Simulation summary

AgGePSe (space group R3m) by GGA-PBEsol => volume 23 Å³/atom
silver manganese indium sulfide AgMnInS₃ (space group P1) by GGA-PBEsol => volume 22 Å³/atom
Sc-Hf-Ti compound ScHf₃Ti₂ (space group P-62m) by MACE-MPA-0 (machine-learned potential) => volume 21 Å³/atom
LaSc3O6 (space group R-3) by PET-OMat-S (machine-learned potential) => volume 14 Å³/atom
B20 CoSi (space group P213), +2.4% uniaxial strain along [110] by PET-OMat-S (machine-learned potential) => volume 11 Å³/atom
scandium sulfide Sc₄S (space group R-3m) by GGA-PBEsol => volume 22 Å³/atom
AlB₂N₂P (space group I-4m2), uniaxially strained by +1.5% along [110] by GGA-PBEsol => volume 9 Å³/atom
Ge₂N₂O (space group Cmc2₁), uniaxially strained by +2% along [010] by r²SCAN => volume 14 Å³/atom; vs lab value: unstrained Ge2N2O (Cmc21): volume 13.68 Å³/atom (diffraction)
SiSbTe₃ (space group P2₁/m) by r²SCAN+rVV10 => volume 30 Å³/atom
Sc2Cl2IBr3 (space group P1) by PET-MAD-S 1.6+D3(BJ) (machine-learned potential) => volume 31 Å³/atom
Rb₂P₅N (space group Fmmm) by r²SCAN => volume 32 Å³/atom
AuCuInGaTe2Se2 (space group P1) by optB88-vdW => volume 29 Å³/atom
titanium iridium cobalt germanide TiIrCoGe (space group I-4m2), uniaxially strained by +1% along [001] by PET-OMat-S (machine-learned potential) => volume 14 Å³/atom
ordered In₀.₅Ga₀.₅ (space group P2₁/m) by BEEF-vdW => volume 24 Å³/atom
lead tin sulfide PbSnS₂ (space group Cm) by rVV10 => volume 27 Å³/atom
strontium nickel silicide SrNiSi (space group P4/nmm), (001) in-plane biaxial strain of +1% by HISS => volume 24 Å³/atom